When SrZnOS (strontium zinc oxysulfide) (#160) (at 4 GPa) is calculated with DFT-PBE, the lattice parameter a is 3.720 Å, the unit-cell edge length c is 17.21 Å, the D_calc is 4.858 g/cc, the ⟨dNN⟩ is 2.382 Å and the ⟨dNN⟩ (Zn site, 6-fold coordination) is 2.496 Å.
When Cs6MnSb3 (P21/m) is calculated with DFT-PBE, the V/N is 46.8 Å³ per atom.
When t-hafnium oxide is calculated with DFT-PBE, the V/N is 11.3 Å³ per atom. Experiment gives HfO2 (P21/c) a volume of 11.53 Å³/atom (diffraction).
When Sn4Ge3Si5 (#8) (+3% biaxial strain in the (100) plane) is calculated with MS2, the energy difference ΔE with respect to the unstrained lattice is 17.68 meV/atom and the avg. in-plane stress (+ = tension) is 3.459 GPa.
We ran DFT-PBE on pretulite (scandium phosphate) and found that its static dielectric constant κ is 12.3.
When a two-dimensional (2D) nanosheet of SnIn2Te4 is calculated with DFT-PBEsol, the electronic density of states near the Fermi level (within about 0.2 eV) is 0.258 states/eV per atom.
When fcc cobalt is calculated with SevenNet-0 (machine-learned potential), the incompressibility is 122 GPa. Experiment gives it a bulk modulus of 182 GPa (300 K).
When MoReS2Se2 (#8) is calculated with PBE+D3(BJ), the V/N is 18.2 Å³ per atom.
When PbSnO3 (lead metastannate) (#12) is calculated with MACE-MPA-0 (machine-learned potential), the V/N is 15.1 Å³ per atom. Experimentally, PbSnO3 (Fd-3m) has a volume of 15.39 Å³/atom (diffraction).
We ran SevenNet-0 (machine-learned potential) on GeHf2N4 (#6) and found that its G_VRH is 43.12 GPa, its Hill-averaged Young's modulus is 116.1 GPa, its Poisson's ratio from the Hill-averaged bulk and shear moduli is 0.346, its isotropic aggregate VP is 4.872 km s⁻¹, its polycrystalline transverse sound velocity is 2.363 km s⁻¹ and its Debye characteristic temperature from elastic data is 321.1 K.
When B2AsSb (#156) is calculated with DFT-PBEsol, the V/N is 15.8 Å³ per atom.
We ran LAK on B2NP (#187) (at 6 GPa) and found that its computed energy gap is 0.00 eV.